Computed values

1. cesium hexaiodostannate(IV) double perovskite, (111)-oriented surface, 20.9 Å thick film: PBE0@PBE ionization potential 6.79 eV [observed: Cs2SnI6 (Fm-3m): ionisation energy = 5.94 eV (powder, 300 K, UPS)]
2. V2MoO8 [Cm], sheet, 2 layers: rVV10 mean electron effective mass 1.06 electron masses